Simulation summary

orthorhombic YAgS2 (Pnma) by r2SCAN with independent particles and HSE06's gap, at 589 nm -> birefringence at 589 nm (if below the direct band gap) 0.095, n at 589 nm (for ħω < direct Eg) 2.61
orthorhombic CaPtIn2 (Cmcm) by r2SCAN -> mass density 8.51 g/cm^3, E_hull (compound itself excluded from the hull) -52 meV per atom, cohesive energy 3.97 eV atom⁻¹, DOS at EF 0.40 per eV per atom
Tl4HgI2Cl4 (P4/mnc) by r2SCAN+rVV10 -> magnetic moment per atom 0.00 μB/atom
rhombohedral Rb2CaSn3O8 (R-3m) by r2SCAN -> mass density 4.76 g/cm^3, E_hull (compound itself excluded from the hull) 37 meV per atom, cohesive energy 4.60 eV atom⁻¹
ilmenite-type LiAsO3 by HSE06 -> volume per atom 9.5 Å³ per atom; vs observed: volume 9.48 Å³/atom (diffraction)
monoclinic NaSbP2Se6 (P2_1) by r2SCAN -> static relative permittivity 15.6
trigonal Mo2Zn9Al3 (P-3m1) by r2SCAN -> volume per atom 15.8 Å³ per atom
tetragonal KBiTi2O6 (I4mm) by at 0 K, r2SCAN -> maximum rij^S 42.02 pm/V, clamped Pockels figure of merit n³r maximised over direction 463.5 pm/V, maximum clamped n³r/ε (ε along the applied field) 13.69 pm/V
trigonal BeAuScS3 (P-3m1) by r2SCAN -> mass density 4.94 g/cm^3, E_hull (compound itself excluded from the hull) 38 meV per atom, cohesive energy 4.66 eV atom⁻¹
cubic MgNi3C (Pm-3m) by PBEsol -> calculated electronic band gap 0.00 eV; vs observed: band gap 0 eV (a metal, no gap)
triclinic Na2Nb4O11 (P1), start: r²SCAN by G₀W₀@r2SCAN -> minimum direct G0W0 band gap (r2SCAN starting point) 3.78 eV, minimum direct gap minus fundamental gap from G0W0 on top of r2SCAN 0.00 eV; vs observed: Na2Nb4O11 (C2/c): band gap 3.6 eV (powder)
orthorhombic PbHo2S4 (Pnma) by r2SCAN+rVV10 -> formation enthalpy -1.93 eV atom⁻¹
Sr2CaF6 (Immm) by HSE06 -> calculated smallest valence-to-conduction band separation at the same k-point 9.16 eV
cubic BiRhTe (P2_13), temperature: 300, grain: 50 by Boltzmann equation in PET-MAD (on a structure that the potential relaxed and DFT didn't) -> average κL at 300 K (MLIP, BTE) 10.20 W/m-K, κph at 300 K along the most thermally conductive direction, from the BTE using a machine learning potential (MLP) 10.20 W/m-K, smallest eigenvalue of κ_lat (ML potential, phonon BTE, T = 300 K) 10.2 W/m-K, highest-to-lowest directional ratio of lattice thermal conductivity κl at 300 K obtained by solving the BTE with a machine learning potential (MLP) 1.00, isotopically pure mean κL at 300 K (MLIP, BTE) 10.30 W/m-K, MLIP-predicted mean relative line width of the phonon modes at 300 K from the Peierls-Boltzmann equation 0.4 %
α-SrCN2 by r2SCAN -> calculated electronic band gap 4.01 eV
cubic Tl2WO4 (F-43m) by r2SCAN+rVV10 -> mass density 8.30 g/cm^3, E_hull (compound itself excluded from the hull) 333 meV per atom, cohesive energy 4.93 eV atom⁻¹; vs observed: Tl2WO4 (hexagonal): density 7.854 g/cm³
orthorhombic ZnGeN2 by an independent-particle absorption spectrum (r2SCAN, shifted to HSE06's gap) -> birefringence value (Δn) at λ = 589 nm 0.023, RI at 589 nm 2.31, calculated energy of the absorption threshold above the fundamental gap 0.06 eV; vs observed: ZnGeN2 (Pna21): refractive index 2.46 (film, at 632.8 nm, along c, ellipsometry)
tetragonal ScGa2Al3 (P4/mmm) by r2SCAN, from the optical spectrum -> intraband plasma energy ħω_p 5.87 eV
orthorhombic KZnSb (Pnma) by HSE06+D3 -> calculated smallest valence-to-conduction band separation at the same k-point 1.02 eV, mass density 5.04 g/cm^3, E_hull (compound itself excluded from the hull) -96 meV per atom
trigonal Mg2GaTe2I3 (P3m1) by r2SCAN+rVV10 -> splitting between the top two valence bands at the VBM 0.00 eV, minimum CB to CB+1 separation ΔE_min around the CBM 2.20 eV, smallest separation ΔE_min to the next band for near-edge hole states 0.00 eV, mean in-plane effective mass of electrons me* 0.14 m₀
shandite-type Rh3Pb2Se2 by r2SCAN -> volume per atom 20.1 Å³ per atom
trigonal RuIr3B (P3m1), wavelength: 633, thickness: 10 by r2SCAN, from the optical spectrum -> intraband plasma energy ħω_p 6.94 eV
BaTaO3 (Pm-3m) by PBEsol -> magnetic moment per atom 0.00 μB/atom
Yb4MgRh6Sb6 (Im-3m) by r2SCAN (remark: the magnetic order is undecided) -> magnetic moment per atom 0.05 μB/atom